Crystal, Space group, System, Method, Remark, Result, experiment
Al4CeNi, No. 63, -, OFR2, "doubtful: the average over energy may be far from the value at the Fermi level itself, and can even change the other way", electronic density of states near the Fermi level (within about 0.4 eV) 1.460 states/eV per atom, -
W2Ir3Co3, Amm2, "Pt substituting for Ir (site 1 of 2), 1 in 12", DFT-PBEsol, -, electronic density of states near the Fermi level (within about 0.4 eV) 0.733 states/eV per atom; DOS spin polarization near EF -0.73 %; total spin magnetic moment of the cell 5.168 μB; maximum atom-resolved spin moment 0.693 μB, -
SrAu2Ga2, Cmme, "Al substituting for Ga (5-fold site), 1 in 12", r2SCAN+D3(BJ)-ATM, -, electronic density of states near the Fermi level (within about 0.4 eV) 0.391 states/eV per atom, -
LaMg8Zn4, No. 139, "point defect H_i^{0}, 52-atom cell", r2SCAN+SOC, doubtful, electronic density of states near the Fermi level (within about 0.4 eV) 0.299 states/eV per atom, -
CoPt, No. 160, -, DFT (LDA), -, electronic density of states near the Fermi level (within about 0.4 eV) 1.234 states/eV per atom; DOS spin polarization near EF -43.39 %; maximum atom-resolved spin moment 1.816 μB, "CoPt (P4/mmm): ordered moment 1.7 μB (for Co, on a powder)"
Ag8Li3, No. 12, -, OFR2, -, electronic density of states near the Fermi level (within about 0.4 eV) 0.277 states/eV per atom, -
AuNTi3, No. 63, "point defect P_N, 1 in 6", DFT (r2SCAN), -, electronic density of states near the Fermi level (within about 0.4 eV) 0.710 states/eV per atom, -
AuIn4IrSr2, No. 38, -, vdW-DF3-opt2, -, electronic density of states near the Fermi level (within about 0.4 eV) 0.484 states/eV per atom, -
TiNi9Sb2, P4/mmm, "neutral Ni vacancy (site 3 of 4), 48-atom cell", DFT (LDA), -, electronic density of states near the Fermi level (within about 0.4 eV) 0.670 states/eV per atom, -
NbS, No. 164, -, hybrid DFT (HSE06), -, electronic density of states near the Fermi level (within about 0.4 eV) 0.497 states/eV per atom, -
CaHfNi2, P4/mmm, -, SCAN, -, electronic density of states near the Fermi level (within about 0.4 eV) 0.605 states/eV per atom, -
As3Sb2Sc6Te, No. 12, "point defect Te_As^{0} (site 1 of 2), 36-atom cell", HSE12s, -, electronic density of states near the Fermi level (within about 0.4 eV) 0.247 states/eV per atom, -
C3NbTaV, No. 156, -, hybrid DFT (HSE06), -, electronic density of states near the Fermi level (within about 0.4 eV) 0.309 states/eV per atom; polycrystalline shear modulus in the Voigt-Reuss-Hill approximation 234.7 GPa; isotropic Young's modulus in the Voigt–Reuss–Hill (VRH) scheme 571.3 GPa; single-crystal elastic constant C11 637.2 GPa; single-crystal elastic constant C12 175.0 GPa; single-crystal elastic constant C13 198.8 GPa, -
Co5GaNi2, No. 38, "point defect Ni_Co^{0} (site 1 of 3), 32-atom cell", DFT (r2SCAN), -, electronic density of states near the Fermi level (within about 0.4 eV) 0.803 states/eV per atom; DOS spin polarization near EF -61.07 %; total spin magnetic moment of the cell 38.16 μB; maximum atom-resolved spin moment 1.980 μB, -
AuLaYZn, No. 216, -, DFT-PBEsol, -, electronic density of states near the Fermi level (within about 0.4 eV) 0.941 states/eV per atom, -
Pt3Se4, No. 141, "point defect Cu_Pt (6-fold site), 1 in 12", DFT-PBEsol, -, electronic density of states near the Fermi level (within about 0.4 eV) 0.410 states/eV per atom, -